formula & space group & case & method & remark & result & experimental value \\
\hline
orthorhombic AlGa₂NiIr₂Ti₃ & Amm2 & - & DFT-PBEsol & - & elastic Debye temperature 422.0 K & - \\
tetragonal HgPtTi & P4/nmm & - & DFT-HSE06 & without LO-TO splitting & highest zone-center phonon frequency 265 cm⁻¹ & - \\
monoclinic ScAcAgKSe₄ & P2/m & - & DFT-r2SCAN & - & mean electronic relative permittivity 6.554; long-wavelength refractive index (mean over directions) 2.560 & - \\
trigonal GaTaHfC & P3̄m1 & - & PET-OMAD-S (machine-learned potential) & without LO-TO splitting & highest zone-center phonon frequency 655 cm⁻¹ & - \\
monoclinic RhMo & P2₁/m & - & DFT-PBEsol & doubtful: it relaxed to a cell whose proportions differ from the given one's by over 8% & volume 14.2 Å³ per atom & - \\
monoclinic NbTaLu₂Se₈ & C2 & - & PET-OMAD-S (machine-learned potential) & without LO-TO splitting & highest zone-center phonon frequency 264 cm⁻¹ & - \\
rhombohedral NiPdF₆ & R3̄ & +0.75% shear strain between [0001] and [11-20] & WC & - & largest spin moment on one atom 1.563 μB; energy relative to the unstrained cell 0.108 meV/atom; shear stress 0.461 GPa & - \\
KRbTlI3 & C2/c & - & DFT (LDA) & - & hole mass (harmonic mean over directions) 0.753 m_e; energy of mixing from K2TlI3 and Rb2TlI3 in the Immm structure 1.072 meV/atom & - \\
orthorhombic NbW₃C₂N₂ & Pmm2 & - & DFT-HSE06 & doubtful: it includes the strain energy of another functional's geometry & formation energy -0.36 eV per atom & - \\
tetragonal Al₂ZnAgLa & I4̄m2 & - & DFT-PBEsol & - & elastic constant C33 122.2 GPa; elastic constant C44 41.89 GPa; Drude plasma energy (mean over directions) 5.198 eV; Drude plasma energy (in the basal plane) 4.958 eV; Drude plasma energy (along c) 5.647 eV; resistivity times mean free path, ρλ (mean over directions) 13.70 10⁻¹⁶ Ω m² & - \\
monoclinic InScAlN₃ & P2/m & - & DFT-PBEsol & - & static dielectric constant 52.3 & - \\
RbAsCl3F & P1 & -1.5% biaxial strain in the (001) plane & WC & - & theoretical band gap 3.57 eV & - \\
InGaP2 & R3m & - & HISS & - & theoretical smallest direct gap 2.106 eV & Ga0.5In0.5P (alloy, F-43m): band gap = 1.9 eV (298 K, direct, random alloy (disordered Ga/In)) \\
L10 FeNi & - & +1.5% biaxial strain in the (110) plane & EAM (force field) & - & energy relative to the unstrained cell 6.147 meV/atom; mean in-plane stress, positive in tension 5.686 GPa & - \\
tetragonal InAsS₄ & I4̄ & - & DFT-r2SCAN & - & theoretical smallest direct gap 2.652 eV & - \\
monoclinic CdCa₂IBr₅ & Cm & +1.2% uniaxial strain along [010] & HLE17 & - & theoretical band gap 3.49 eV & - \\
tetragonal Ga₂Cu₂Ba & I4/mmm & - & vdW-DF-cx & - & theoretical band gap 0.00 eV & - \\
Zr3Ti6CN2 & C2/m & - & DFT-HSE06 & - & formation energy -0.90 eV per atom & - \\
FeCo2AlC & P4/mmm & - & DFT-HSE06 & doubtful: the run may have ended in a false, metastable or unconverged electronic or spin state & volume 10.7 Å³ per atom & - \\
LiO & P42/mmc & - & MACE-MPA-0 (machine-learned potential) & - & volume 11.3 Å³ per atom & LiO (P63/mmc): volume = 8.37 Å³/atom (diffraction) \\
rhombohedral ZnGaPdLa & R3m & - & PET-OMAD-S (machine-learned potential) & - & volume 20.5 Å³ per atom & - \\
hexagonal GeCu₃ & P6₃/mmc & - & DFT-r2SCAN & - & resistivity from phonons at 300 K (in the basal plane) 8.069 μΩ cm; resistivity from phonons at 300 K (along c) 6.773 μΩ cm; electron-phonon coupling constant λ 0.303; electrons' mean free path at 300 K 13.04 nm & - \\
monoclinic Rb₅Cs₃Se₄ & Pm & on the lattice of Cs3Rb5Te4 & DFT-HSE06 & - & theoretical smallest direct gap 2.215 eV & - \\
tetragonal Al₂CuRh₃ & P4/mmm & - & HSEsol+SOC & - & volume 12.7 Å³ per atom & - \\